Formula & Space group & Case & measured & Method & Remark & Result \\
\hline
AgCuTa$_2$ & #99 & - & - & PBEsol & - & electronic DOS in a window of about ±0.2 eV centered on the Fermi energy 0.865 states/eV per atom; average electron speed at the Fermi level 3.697 10⁵ m/s; direction-averaged Drude plasma frequency 5.146 eV; bare in-plane plasma frequency ω$_p$,ab 5.672 eV; ω$_p$ ∥ c 3.886 eV; (ρλ)_avg over directions 8.577 10⁻¹⁶ Ω m² \\
Cd$_2$Te$_5$Zn$_3$ & #119 & shear strain of +2.4% between the [100] and [001] directions & - & AM05 & - & elastic strain energy 1.391 meV atom⁻¹; shearing stress (τ) 0.557 GPa \\
Rb2BiSbO4 & C2 & - & - & r2SCAN+D3(BJ)-ATM & - & average high-frequency dielectric constant 3.577; static refractive index n(0) averaged over directions 1.891 \\
PtS & #131 & +1% [100] uniaxial strain & unstrained PtS (P42/mmc): optical gap 0.8 eV (300 K, direct) & r2SCAN & - & theoretical band-gap energy 0.76 eV \\
Bi2Ti4O11 & C2/m & +1% biaxial strain in the (001) plane & - & r2SCAN & without LO-TO splitting & top zone-centre optical mode 893 cm⁻¹ \\
Ga$_2$InTe$_2$ & #160 & - & - & PBEsol & without LO-TO splitting & top zone-centre optical mode 146 cm⁻¹ \\
AlO$_3$Sc & #155 & - & - & PET-OMAD-S (machine-learned potential) & - & lowest Γ-point phonon frequency excluding acoustic modes (imaginary reported as negative) 208.6 cm⁻¹; average κ$_L$ at room temperature 10.55 W/(m·K); lattice contribution to the thermal conductivity normal to the c axis at room temperature 11.21 W/(m·K); lattice thermal conductivity in the c direction at room temperature 9.251 W/(m·K); direction-averaged lattice contribution to the thermal conductivity at room temperature with every element isotopically pure 10.56 W/(m·K) \\
C$_3$NTi$_4$V$_4$ & #107 & - & - & PBEsol+DMFT & - & largest screened d-shell local moment in the paramagnetic phase 0.402 Bohr magnetons; max. instantaneous d moment 1.904 Bohr magnetons; m*/m$_{band}$ 1.385 \\
Pb$_3$SeSnTe$_3$ & #123 & (001) in-plane biaxial strain of +1% & - & GFN1-xTB (tight binding) & - & V/N 28.5 Å³ per atom \\
O$_3$SiZn ilmenite & - & -0.75% [1$\bar{1}$00] uniaxial strain & unstrained O3SiZn (C2/c): volume 11.05 Å³/atom (diffraction) & r2SCAN & - & V/N 8.9 Å³ per atom \\
Ba$_2$Mn$_2$O$_8$Sr & #166 & (0001) in-plane biaxial strain of -0.75% & - & HSE12 & - & largest local magnetic moment (spin contribution) 1.662 Bohr magnetons; elastic strain energy 0.717 meV atom⁻¹; mean biaxial stress (tension positive) -1.033 GPa \\
Ge$_2$HfO$_8$Pb & #12 & - & - & PBEsol & - & lowest Γ-point phonon frequency excluding acoustic modes (imaginary reported as negative) 67.10 cm⁻¹ \\